DFT results

* K2TaNbO6 (space group R3m, rhombohedral): DFT-LDA (remark: doubtful) mh* (harmonic average over directions) 1.416 m₀
* SiO2 (space group P6322, hexagonal), (10-10) in-plane biaxial strain of +2.4%, no out-of-plane cell relaxation: GLLB-SC calculated Eg 9.68 eV [measured: unstrained SiO2 (amorphous, fused silica): band gap = 9.0 eV (298 K)]
* double perovskite Ba2ScNbO6: BLYP average volume per atom 14.7 Å³/atom
* LiPdGa2 (space group Fm-3m, cubic), (001) plane strained biaxially by +2.4%: AM05 DOS within ~0.2 eV of EF 0.243 states/eV per atom, Fermi velocity averaged over the Fermi surface 10.29 10⁵ m/s, energy difference ΔE with respect to the unstrained lattice 3.144 meV per atom, ⟨σ∥⟩ (tension positive) 1.346 GPa
* LaAlGe (space group I41md, tetragonal): GGA-PBEsol average volume per atom 22.8 Å³/atom [measured: volume = 23.23 Å³/atom (diffraction)]
* CdZnSeTe (space group R3m, rhombohedral): HSE06@PBE calculated Eg 1.39 eV
* La2NiSnO6 (space group P21/c, monoclinic), FM spin arrangement: GGA-PBE calculated Eg 1.17 eV
* alpha-Zn3V2O8, (100) plane strained biaxially by +2.4%: r²SCAN longest O bond length in the first coordination shell 2.209 Å, strain along the (100) plane normal -2.208 %
* zinc-blende HgSe (space group F-43m), +4.5% biaxial strain in the (001) plane: GGA-PBE calculated Eg 0.00 eV [measured: unstrained HgSe (F-43m): band gap = 0.0 eV (zero-gap material)]
* YSc4InN6 (space group Cm, monoclinic): LAK (remark: doubtful: it includes the strain energy of another functional's geometry) formation energy per atom -1.67 eV per atom
* orthorhombic LaTaO4, (001) in-plane biaxial strain of -3.6%, no out-of-plane cell relaxation: GGA-PBE (remark: doubtful) average electron effective mass 1.70 m₀
* Sc2Hf3C4N (space group R3m, rhombohedral): GGA-PBEsol DOS within ~0.2 eV of EF 0.265 states/eV per atom
* cubic HfO2 (space group Fm-3m): mBJ calculated minimum direct band gap 5.745 eV [measured: HfO2 (monoclinic, P21/c): smallest direct gap = 5.61 eV (powder, 300 K, diffuse reflectance)]
* TiZrC2 (space group R-3m): GGA-PBEsol DOS within ~0.2 eV of EF 0.157 states/eV per atom, Fermi velocity averaged over the Fermi surface 5.447 10⁵ m/s
* Si5GeN8 (space group Pm, monoclinic), (100) plane strained biaxially by -2.4%: GFN1-xTB (tight binding) average volume per atom 11.2 Å³/atom
* RbAsF6 (space group R-3, rhombohedral), -0.8% uniaxial deformation along [0001]: PBE+D3 (remark: doubtful: this method may have relaxed the cell to another structure than the given one) mh* (harmonic average over directions) 4.149 m₀, energy difference ΔE with respect to the unstrained lattice 0.109 meV per atom, uniaxial stress (tension positive) -0.285 GPa
* SnGe (space group I-4m2): MACE-MPA-0 (machine-learned potential) (remark: without LO-TO splitting) maximum zone-center phonon frequency (no LO-TO splitting) 216 cm^-1
* In6CrO12 (space group R-3, rhombohedral): GGA-PBEsol (remark: doubtful) mh* (harmonic average over directions) 6.329 m₀
* HfWO5 (space group Amm2, orthorhombic): GGA-PBEsol formation energy per atom -2.64 eV per atom
* CsRbGe2Br6 (space group Pm, monoclinic): GGA-PBEsol (remark: doubtful) mh* (harmonic average over directions) 2.195 m₀
* franklinite (ZnFe2O4), FM spin arrangement: r²SCAN (remark: doubtful: it includes the strain energy of another functional's geometry) formation energy per atom -1.64 eV per atom [measured: ZnFe2O4 (cubic, Fd-3m): formation enthalpy = -1179.1 kJ/mol (298 K)]
* Mn3IrAl3Sn (space group P-6m2, hexagonal), (0001) plane strained biaxially by -0.8%: GGA-PBE average volume per atom 14.2 Å³/atom
* Pb3SSe2 (space group P-3m1): HSE06@PBE calculated Eg 0.56 eV
* MgLiP (space group P-62m, hexagonal): PET-OMat-S (machine-learned potential) incompressibility 59 GPa
* Y3Sc2InN6 (space group P2/m, monoclinic), +0.75% uniaxial deformation along [100]: HSEsol calculated Eg 1.53 eV
* B2 BePd (space group Pm-3m): GGA-PBEsol (remark: without LO-TO splitting) maximum zone-center phonon frequency (no LO-TO splitting) 383 cm^-1
* NbWTe4, nanosheet, uniaxial strain εyy = +1.5%, y in-plane and ⊥ shortest lattice vector: GGA-PBE work function 4.92 eV
* Sr2TiZrS6 (space group P4/mmm, tetragonal): MACE-MPA-0 (machine-learned potential) (remark: without LO-TO splitting) maximum zone-center phonon frequency (no LO-TO splitting) 400 cm^-1
* ScGa2AlN4 (space group P3m1, trigonal), P = 4 GPa: r²SCAN calculated Eg 3.06 eV
* PtS2 (space group P-3m1), +2% biaxial strain in the (0001) plane, other dimensions held: DFT-LDA (remark: without LO-TO splitting) maximum zone-center phonon frequency (no LO-TO splitting) 338 cm^-1 [measured: PtS2 (P-3m1): highest zone-centre phonon = 343 cm⁻¹ (film, Raman)]
* rock salt KCl (space group Fm-3m, cubic): PBE0 calculated minimum direct band gap 7.257 eV [measured: band gap = 8.4 eV (direct)]
* TiCrCN (space group P4/mmm, tetragonal): MACE-MPA-0 (machine-learned potential) (remark: not the ground state) incompressibility 204 GPa